First-principles data

| Compound | Symmetry | System | Functional | Remark | Result | expt. |
|---|---|---|---|---|---|---|
| CsLi2Bi | Pmmn, No. 59 | - | r²SCAN | - | average volume per atom 34 Å³ per atom | - |
| ordered BeTe0.75Se0.25 | Amm2, No. 38 | - | PBEsol | - | average volume per atom 22 Å³ per atom | - |
| BaPb3Se4 | Cmmm, No. 65 | - | LDA | doubtful | conduction-band effective mass 0.13 m0 | - |
| CuPt-ordered Ga0.5Al0.5As | - | - | PET-OMat-S (machine-learned potential) | - | average κ_L at 300 K 33.93 W/(m·K); lattice thermal conductivity perpendicular to the c axis at 300 K 35.81 W/(m·K); κ_ph ∥ c at 300 K 30.17 W/(m·K); average κ_L at 300 K (isotopically pure) 34.43 W/(m·K) | Ga0.5Al0.5As (alloy, F-43m): thermal conductivity 11 W/(m K) (alloy) |
| Ba2CuPdSn6 | Amm2, No. 38 | - | PBEsol | - | theoretical energy gap 0.0 eV | - |
| CsAgO2 | C2/c, No. 15 | - | HSE06 | - | minimum optical phonon frequency ω_min at the Γ point (imaginary modes negative) 50.02 cm⁻¹ | - |
| ZnAgCu | I4mm | - | LDA | doubtful | mean magnitude of the group velocity on the Fermi surface 12.27 10⁵ m/s | - |
| HfSe2Cl2 | P-1, No. 2 | - | HISS+SOC | - | theoretical minimum vertical band gap 2.708 eV | - |
| Zn5OSe4 | I-4m2, No. 119 | - | r²SCAN | - | harmonic average of the effective mass of holes over crystal directions 0.313 m0 | - |
| LuRu3B | Pm-3m, No. 221 | at the lattice parameters of HfRu3B | r²SCAN | without LO-TO splitting | highest phonon wavenumber at q = 0 (without LO–TO splitting) 608 cm⁻¹ | - |
| W3Cr | Fm-3m, No. 225 | - | OFR2 | - | average DOS within approximately ±0.2 eV of the Fermi level 0.507 states/eV per atom | - |
| SrHg2O3 | Immm, No. 71 | - | HSE06 | doubtful: it includes the strain energy of another functional's geometry | formation energy -1.0 eV atom⁻¹ | - |
| NaLi2Se3S6 | Imm2 | - | MACE-MPA-0 (machine-learned potential) | doubtful: it relaxed to a cell whose proportions differ from the given one's by over 8% | average volume per atom 25 Å³ per atom | - |
| TiMoSi4 | P4/mmm, No. 123 | - | r²SCAN | - | average volume per atom 14 Å³ per atom | - |
| LaAg | Cmcm, No. 63 | - | AM05 | - | average volume per atom 27 Å³ per atom | LaAg (Pm-3m): volume 26.58 Å³/atom (diffraction) |
| MgZrRu4 | F-43m, No. 216 | - | r²SCAN | - | minimum optical phonon frequency ω_min at the Γ point (imaginary modes negative) 57.69 cm⁻¹ | - |
| ZnCuAg4 | C2/m, No. 12 | - | r²SCAN | without LO-TO splitting | highest phonon wavenumber at q = 0 (without LO–TO splitting) 186 cm⁻¹ | - |
| BaSrAuGa | R3m, No. 160 | - | PBEsol | - | resistivity ρ at 300 K 61 micro-ohm cm | - |
| MnCo5P | P4/mmm, No. 123 | - | MACE-MPA-0 (machine-learned potential) | without LO-TO splitting | highest phonon wavenumber at q = 0 (without LO–TO splitting) 381 cm⁻¹ | - |
| 2H-SiC | P63mc | +2.4% biaxial strain in the (11-20) plane | PBEsol | - | total energy per atom referenced to zero strain 19.91 meV/atom; half-trace of the in-plane stress tensor (compression negative) 12.41 GPa | - |
| Nb2W3Ta4 | P-3m1, No. 164 | - | N12 | - | formation energy -0.1 eV atom⁻¹ | - |
| SrTaO2 | C2/m, No. 12 | - | vdW-DF-C09 | - | average DOS within approximately ±0.4 eV of the Fermi level 0.500 states/eV per atom | - |
| HfSnSe2Te2 | P-3m1, No. 164 | - | rVV10 | without LO-TO splitting | highest phonon wavenumber at q = 0 (without LO–TO splitting) 188 cm⁻¹ | - |
| LaPtN | P42/mmc, No. 131 | - | MACE-MPA-0 (machine-learned potential) | - | Hill-averaged shear modulus G_H 35.54 GPa; Young's modulus E in the Hill approximation 95.86 GPa; C11 183.0 GPa; C12 100.5 GPa; C13 64.52 GPa; C33 143.2 GPa | - |
| NbVW | P3m1, No. 156 | - | HSE06 | doubtful: it includes the strain energy of another functional's geometry | formation energy 0.0 eV atom⁻¹ | - |
| Mg2NiCu | Fm-3m, No. 225 | - | r²SCAN | without LO-TO splitting | highest phonon wavenumber at q = 0 (without LO–TO splitting) 310 cm⁻¹ | - |
| ZrPd2Au | I4/mmm, No. 139 | P = 10 GPa | PET-OMat-S (machine-learned potential) | without LO-TO splitting | highest phonon wavenumber at q = 0 (without LO–TO splitting) 195 cm⁻¹ | - |
| ordered K0.5Na0.5CuSe | P-3m1, No. 164 | - | MACE-MPA-0 (machine-learned potential) | - | average volume per atom 23 Å³ per atom | - |
| BaCu2BP | I4mm, No. 107 | at the lattice parameters of BaIr2BP | r²SCAN | - | ⟨d_NN⟩ 2.400 Å; average of the 4 shortest interatomic distances from the Cu site 2.228 Å | - |
| Au2S | Pn-3m, No. 224 | P = 4 GPa | GW (G0W0@PBEsol) | - | theoretical energy gap 2.6 eV | - |
| MgZrTeO6 | P312, No. 149 | under biaxial strain of +1% in the (11-20) plane | r²SCAN | without LO-TO splitting | highest phonon wavenumber at q = 0 (without LO–TO splitting) 670 cm⁻¹ | - |
| Na2YSbO4 | P2/m, No. 10 | - | WC | - | average volume per atom 14 Å³ per atom | - |